Calculated properties

TiRh2Al3 (Pm)
functional: DFT-HSE06
atomic volume: 14.5 Å³ per atom

V₃Cr₂W₇ (Immm, No. 71)
functional: DFT-PBEsol
density of states within about 0.4 eV of the Fermi energy: 0.512 states/eV per atom

TaW₃ (Immm, No. 71)
functional: OFR2
density of states within about 0.2 eV of the Fermi energy: 0.358 states/eV per atom
mean Fermi speed: 7.827 10⁵ m/s

TaWV2S8 (Pmm2)
functional: r²SCAN+D3(BJ)
remark: without LO-TO splitting
maximum zone-center phonon frequency (no LO-TO splitting): 424 1/cm

Fr₆H₂BrCl₃ (Cm, No. 8)
functional: DFT-r2SCAN
E_f: -1.48 eV atom⁻¹

Cs3KAg2As2 (Pm)
functional: DFT-r2SCAN
mean nearest-neighbour (NN) distance of cesium for a coordination number of 15: 3.967 Å
mean nearest-neighbour (NN) distance of potassium for a coordination number of 15: 3.976 Å

Mg₅Sn₃Se₈ (R3̄m, No. 166)
functional: PET-OMat-S (machine-learned potential)
lowest zone-centre optic mode frequency (negative when imaginary): 46.77 1/cm

rhombohedral indium monoselenide, uniaxial strain ε = +1.5% along [11̄00]
functional: MVS
calculated energy band gap: 1.59 eV
experiment: unstrained InSe (γ, R3m): band gap 1.29 eV

LiYAuGa (F4̄3m, No. 216)
functional: DFT-PBEsol
hole effective mass (harmonic mean over directions): 0.290 m₀
arithmetic mean of the Voigt and Reuss shear moduli: 39.17 GPa
polycrystalline Young's modulus (Hill): 102.3 GPa
elastic tensor component C11: 121.3 GPa
elastic tensor component C12: 71.28 GPa

ordered Cd₀.₅Hg₀.₅S (R3m, No. 160)
functional: DFT-r2SCAN
atomic volume: 25.7 Å³ per atom

GaAl₅Sb₆ (Pmm2, No. 25)
functional: PET-OMAD-S (machine-learned potential)
elastic Debye temperature θD: 272.8 K

FrLaS₂ (P6₃/mmc, No. 194)
functional: HSEsol
calculated energy band gap: 3.26 eV

MnCoPtNi (Pmmm), +1.5% biaxial strain in the (001) plane, other dimensions held
functional: WC
calculated energy band gap: 0.00 eV

In2AlGaN2Sb2 (Pm)
functional: DFT-r2SCAN
atomic volume: 22.2 Å³ per atom

Mn₂AlGe (I4mm, No. 107), uniaxial strain ε = -1% along [110]
functional: optPBE-vdW
mean Fermi speed: 1.914 10⁵ m/s
elastic strain energy: 1.008 meV atom⁻¹
uniaxial normal stress (compression negative): -2.278 GPa

Hf₃S₅Se (Cm, No. 8)
functional: TASK
remark: doubtful
effective mass of electrons: 0.63 m₀

CdPdAu₆ (I4/mmm, No. 139)
functional: DFT-PBEsol
E_f: -0.13 eV atom⁻¹

CoRuAu₂ (I4̄m2, No. 119), lattice parameters set to RuRhAu₂ values
functional: HSE12s
remark: doubtful: the result may have an error that comes from the set-up or the analysis
lowest zone-centre optic mode frequency (negative when imaginary): 119.1 1/cm

MgZn₄Se₄Te (Cm, No. 8)
functional: DFT-r2SCAN
atomic volume: 24.6 Å³ per atom

scheelite-type yttrium orthovanadate
functional: DFT-HSE06
calculated energy band gap: 4.53 eV
experiment: YVO4 (I41/amd): optical gap 4.0 eV (absorption edge, approximate)

Pd₂AuSn (Fm3̄m, No. 225)
functional: PBEsol+DMFT
calculated energy band gap: 0.00 eV

FeC₂N₂S₂ (C2/m, No. 12), uniaxial strain ε = +1.5% along [100]
functional: DFT (LDA)
remark: not the ground state
calculated energy band gap: 0.00 eV
experiment: unstrained FeC2N2S2 (C2/m): band gap 3.2 eV (powder, diffuse reflectance)

Mg₂GeSe₄ (Fd3̄m, No. 227)
functional: DFT-PBEsol
atomic volume: 22.8 Å³ per atom

TaCo₂B₂ (I4/mmm, No. 139), -2.25% (110) biaxial strain
functional: DFT-r2SCAN
density of states within about 0.2 eV of the Fermi energy: 0.455 states/eV per atom
elastic strain energy: 22.48 meV atom⁻¹
⟨σ∥⟩ (tension positive): -17.58 GPa